Calculated properties

NaCl-type ytterbium(II) sulfide by BEEF-vdW -> K0 53 GPa [lab value: bulk modulus 72 GPa]
chalcopyrite AGS [No. 122] by revPBE+D3 -> K0 66 GPa [lab value: bulk modulus 67 GPa (chalcopyrite)]
hP12-tungsten diboride [No. 194] by vdW-DF2 -> K0 288 GPa [lab value: bulk modulus 349 GPa (powder, ultrasonic)]
calcite-type cobalt(II) carbonate by r2SCAN+D3 (remark: D3 may have made this false) -> K0 140 GPa [lab value: bulk modulus 125 GPa (calcite structure, powder, 300 K, high-pressure energy-dispersive XRD)]